First-principles data

4H-CSi (P6_3mc) was studied in G0W0 from r²SCAN, where its quasi-particle gap from single-shot GW equals 3.47 eV. Measurements on it find a band gap of 3.26 eV (4H, below 5 K).

Within HSE06 with charge correction, with the valence edge from PBE+U shifted to HSE06, Be in a 4 nm thick Ga17In19N36 layer is found to have a defect level (VBM = 0) of 0.7980 eV.

Within r²SCAN+rVV10, MgH2F4 (P21/c) is found to have an average volume per atom of 9.1 Å^3/atom.

NaCa5TaO8 (Immm) was studied in DFT (r2SCAN), where its volumetric mass density equals 4.15 g/cm3, its decomposition energy ΔE_d (compound minus competing phases) equals 6 meV/atom and its cohesive energy E_c equals 5.95 eV per atom.

Within DFT (r2SCAN), a BaRu2Sb2(001) slab (I4/mmm) (another cut) is found to have a surface energy γ of 0.73 J/m2.

Within DFT (r2SCAN), NSc3Sn (Pm-3m) is found to have a magnetic moment of 0.00 μB per atom.

an AlBaPd(101) slab (I4_1md) was studied in DFT (r2SCAN), where its surface energy γ equals 0.62 J/m2.

Ni2SbTe2 (P6_3/mmc) was studied in DFT (r2SCAN), where its volumetric mass density equals 7.55 g/cm3, its decomposition energy ΔE_d (compound minus competing phases) equals -36 meV/atom, its cohesive energy E_c equals 3.55 eV per atom and its DOS at the Fermi level equals 0.44 per eV per atom.

TaB (Cmcm) was studied in DFT (PBE), where its average volume per atom equals 11.4 Å^3/atom. In the lab, TaB (Cmcm) shows a volume of 11.21 Å³/atom (diffraction).

Ga2S4Sr (Cccm) was studied in DFT (r2SCAN), where its magnetic moment equals 0.00 μB per atom.

Within TASK, cubic Cl6K2Sn is found to have a calculated E_g^dir − E_g (TASK) of 0.00 eV.

Within HSE (33% exact exchange) defect energies with PBEsol corrections in mass action, GaAs–GaSb mixed crystal with 50% GaSb and Zn impurities at a density of 10^19.3 cm⁻³ (growth conditions: 550 °C, anion share 0.3) is found to have a base-10 logarithm of the hole concentration per cm³ of 19.30 and a log₁₀(compensating charge density/cm⁻³) of 13.1.

Within DFT (r2SCAN), Pd3Th (Pm-3m) is found to have a volumetric mass density of 12.38 g/cm3, a decomposition energy ΔE_d (compound minus competing phases) of 42 meV/atom, a cohesive energy E_c of 5.47 eV per atom and a DOS at the Fermi level of 0.38 per eV per atom.

Within DFT (r2SCAN), La2LiRh2 (P4/mbm) is found to have a heat of formation of -0.54 eV per atom.

H_{i} in Pd13Sb2Y3 (P4/mmm) was studied in DFT (r2SCAN), where its binding energy for single-H insertion equals 0.14 eV, its lattice volume expansion due to a single hydrogen interstitial equals 2.5 Å^3 and its change in total magnetic moment of the cell on adding one H atom equals 0.00 Bohr magnetons.

Ag4Ba3S5 (P6_3/mmc) was studied in r²SCAN+rVV10, where its magnetic moment equals 0.00 μB per atom.

Cs2SiSe3 (C2/m) was studied in hybrid DFT (HSE06), where its calculated E_g (direct) equals 3.23 eV.

Within r²SCAN+rVV10, Ga2SiTeZr2 (Cmcm) is found to have a heat of formation of -0.71 eV per atom.

CoLaNi2 (R-3m) was studied in DFT (r2SCAN), where its calculated band gap equals 0.00 eV.

Within DFT (r2SCAN), cubic Mg2Sn is found to have a volumetric mass density of 3.60 g/cm3, a decomposition energy ΔE_d (compound minus competing phases) of -65 meV/atom and a cohesive energy E_c of 2.49 eV per atom. When Mg2Sn (Fm-3m) is measured, the density is 3.53 g/cm³ (antifluorite).

Within DFT (r2SCAN), Cu4Er3Si4 (Immm) is found to have an average volume per atom of 16.3 Å^3/atom.

OTeTh (P4/nmm) was studied in DFT (r2SCAN), where its heat of formation equals -2.90 eV per atom.

H_{i} in B5BeTa3 (R32) was studied in DFT (r2SCAN), where its binding energy for single-H insertion equals -2.03 eV, its lattice volume expansion due to a single hydrogen interstitial equals 2.6 Å^3 and its change in total magnetic moment of the cell on adding one H atom equals 0.00 Bohr magnetons.

Ca4I4Pb (C2/m) was studied in rev-vdW-DF2, where its magnetic moment equals 0.00 μB per atom.